In the lab, unstrained SnO2 (P42/mnm) shows a volume of 11.91 Å³/atom (diffraction). anatase-type SnO2 (I41/amd) (-1% uniaxial strain along [110]) was studied in DFT (PBE), where its volume equals 15 Å³/atom.
Within DFT (PBE), NbN (Fm-3m) (remark: without LO-TO splitting) is found to have a highest Γ-point phonon frequency of 372 cm-1.
ordered Mg0.5Zn0.5O (P3m1, trigonal) (ε_biax = +1% in the (0001) plane) was studied in DFT (PBE), where its lowest zone-centre optic mode frequency (negative when imaginary) equals 131.7 cm-1, its mean high-frequency relative permittivity equals 3.793 and its long-wavelength refractive index n_∞ averaged over polarisation directions equals 1.948.
Si4C3Ge (P-4m2, tetragonal) was studied in rSCAN (remark: doubtful: it includes the strain energy of another functional's geometry), where its E_form equals 0.0 eV atom⁻¹.
In experiments on unstrained VO2 (P42/mnm), the volume is 9.77 Å³/atom (diffraction). Within PET-OMAD-S (machine-learned potential), rutile VO2 (ε_biax = -0.5% in the (001) plane) is found to have a volume of 9 Å³/atom.
Within DFT (PBEsol), Ba2Fe4P3Br3 (Amm2, orthorhombic) (-3% uniaxial strain parallel to [100]) (remark: doubtful) is found to have an energy relative to the unstrained structure of 3.347 meV atom⁻¹.
ScNbGe4 (F222, orthorhombic) was studied in DFT (PBEsol), where its E_form equals -0.5 eV atom⁻¹.
Within GFN1-xTB (tight binding), GeSi3C3Sn (P3m1, trigonal) (ε = +1.6% along [11-20], all other strain components zero) is found to have a DOS within ~0.2 eV of E_F of 0.047 states/eV per atom, an energy relative to the unstrained structure of 2.593 meV atom⁻¹ and a σ_uniaxial (tensile > 0) of 3.694 GPa.
LaFe2SbO6 (R32, rhombohedral) was studied in DFT (PBE) (remark: not the ground state; doubtful), where its DOS within ~0.2 eV of E_F equals 0.588 states/eV per atom.
Within DFT (PBE), ZrTi2Zn2Sn2 (Fmmm, orthorhombic) (ε_biax = -1% in the (010) plane) is found to have a lattice parameter a of 5.541 Å, a unit-cell parameter b of 9.628 Å, a lattice parameter c of 9.682 Å, a D_calc of 7.140 g/cm3, an average nearest-neighbor distance ⟨d_NN⟩ of 2.737 Å and a minimum first-shell coordination distance d_min of Ti of 2.770 Å.
ZrSnS2Se2 (P-3m1, trigonal) was studied in vdW-DF, where its volume equals 27 Å³/atom.
Within MEAM (force field), hcp Y (P63/mmc) (-0.75% uniaxial strain along [11-20]) (remark: without LO-TO splitting) is found to have a highest Γ-point phonon frequency of 139 cm-1.
Si7C (P3m1) (+1.6% uniaxial strain along [11-20], other dimensions held) was studied in GFN1-xTB (tight binding), where its density of states at the Fermi level equals 0.024 states/eV per atom, its energy relative to the unstrained structure equals 2.010 meV atom⁻¹ and its σ_uniaxial (tensile > 0) equals 2.321 GPa.
A 2D slab of HfZrVSe6 was studied in PW91 (remark: doubtful), where its work function Φ equals 5.5 eV.
Within DFT (PBE), Ti2NbMoO8 (Pm, monoclinic) is found to have a spin polarization near the Fermi level of 17.97 %.
Within DFT (PBE), CoPdGe (P-62m, hexagonal) (lattice parameters set to IrPdGe values) is found to have a DOS within ~0.2 eV of E_F of 0.916 states/eV per atom, a spin polarization near the Fermi level of -64.36 % and a maximum site-projected spin moment of 1.090 Bohr magnetons.